Calculated properties

ordered ZnSi₀.₂₅Ge₀.₇₅O₃ (#8) / hybrid DFT (HSE06) / lattice constant a 14.03 Å / lattice constant b 5.642 Å / lattice constant c 10.19 Å / density 4.183 g/cm³ / mean distance to the nearest neighbour 1.752 Å / β of the conventional cell 136.5 °
ZrSnTe₄ (#36) / HSE06+D3 / lattice constant a 4.056 Å / lattice constant b 16.63 Å / lattice constant c 11.36 Å / density 6.245 g/cm³ / mean distance to the nearest neighbour 2.815 Å / shortest distance from Te to its first shell of neighbours 2.715 Å
pre-perovskite PbTiO₃ (#87), pressurized to 15 GPa / DFT (r2SCAN) / lattice constant a 11.56 Å / lattice constant c 3.769 Å / density 7.998 g/cm³ / mean distance to the nearest neighbour 1.896 Å / shortest distance from O to its first shell of neighbours 1.763 Å / longest distance from O to its first shell of neighbours 1.935 Å; vs lab value: PbTiO3 (P4mm) at ambient pressure: density = 7.9 g/cm³ (single crystal); PbTiO3 (I4/m) at ambient pressure: a = 12.385, c = 3.82 Å (293 K, diffraction)
Ag₄Sn (#12), (100)-plane biaxial strain: +2.4% / DFT (r2SCAN) / lattice constant a 9.338 Å / lattice constant b 4.355 Å / lattice constant c 6.696 Å / density 9.768 g/cm³ / mean distance to the nearest neighbour 2.885 Å / shortest distance from Ag to its first shell of neighbours 2.879 Å; vs lab value: unstrained Ag4Sn (Mg type (hP2), P63/mmc): density = 10 g/cm³
TiTe₃ (#11) / r2SCAN+D3(BJ) / lattice constant a 5.889 Å / lattice constant b 3.744 Å / lattice constant c 9.957 Å / density 6.605 g/cm³ / mean distance to the nearest neighbour 2.809 Å / β of the conventional cell 99.45 °
Cd5HgS4Se2 (P3m1) / hybrid DFT (HSE06) / lattice constant a 4.236 Å / lattice constant c 20.70 Å / density 5.413 g/cm³ / mean distance to the nearest neighbour 2.573 Å
C2N2O6S2 (C2/c) / HSE06+D3 / lattice constant a 6.768 Å / lattice constant b 7.959 Å / lattice constant c 11.85 Å / density 2.219 g/cm³ / mean distance to the nearest neighbour 1.341 Å / β of the conventional cell 95.66 °
As₂S₂Se (#166) / HSE06+D3 / lattice constant a 3.635 Å / lattice constant c 27.73 Å / density 4.598 g/cm³ / mean distance to the nearest neighbour 2.533 Å / shortest distance from As to its first shell of neighbours 2.478 Å / longest distance from As to its first shell of neighbours 2.756 Å